Simulation summary

At the PBEsol level, Pd4Sn3Si in R3 (remark: doubtful: it includes the strain energy of another functional's geometry) shows a formation energy of -0.41 eV per atom.

According to PBE, Hf2MoCN2 in P3m1 (-0.5% biaxial strain in the (0001) plane) has a density of states within about 0.2 eV of the Fermi level of 0.328 states/eV per atom, an energy relative to the unstrained cell of 0.771 meV/atom and a mean in-plane stress, positive in tension of -2.240 GPa.

At the PBEsol level, orthorhombic RuB2 (+2.4% biaxial strain in the (001) plane) (remark: without LO-TO splitting) shows a highest zone-center phonon frequency of 752 cm⁻¹.

At the HSE06 level, Sc3InN4 in P4/mmm shows a calculated band gap of 1.34 eV.

At the PBEsol level, Ga3AlN4 in P3m1 shows a lattice constant a of 3.164 Å, a lattice constant c of 10.28 Å, a density of 5.445 g/cm³ and a mean distance to the nearest neighbour of 1.924 Å.

According to PBE, NbTiO4 in P21/c has a density of states within about 0.4 eV of the Fermi level of 0.491 states/eV per atom, a spin polarisation near the Fermi level of 22.57 % and a largest spin moment on one atom of 0.295 μB.

According to SevenNet-0 (machine-learned potential), rhombohedral AlF3 has a volume of 11.6 Å³ per atom. When AlF3 (R-3c) is measured, the volume is 10.92 Å³/atom (diffraction).

At the PBEsol level, MgAs2O6 in P42/mnm shows an elastic constant C13 of 120.6 GPa, an elastic constant C33 of 461.7 GPa, an elastic constant C44 of 122.3 GPa and a Poisson's ratio (Hill average) of 0.266.

According to r2SCAN, Al2Ge4O11 in P-1 (+0.5% uniaxial strain along [010]) has a calculated smallest direct gap of 2.977 eV.

At the PBE level, Ti4CN3 in C2/m (-2% biaxial strain in the (010) plane) shows a calculated band gap of 0.00 eV.

At the LCBOP (force field) level, a 2D form of C (+4% uniaxial strain in its plane, at right angles to a shortest lattice vector, other dimensions held) shows a lowest optical phonon at the zone centre (negative if imaginary) of 830.2 cm⁻¹.

According to PBE+D4, a sheet of Sb2S3 (+0.8% uniaxial strain along a shortest lattice vector) has an energy relative to the unstrained cell of 0.400 meV/atom and a uniaxial stress, positive in tension of 0.596 N/m.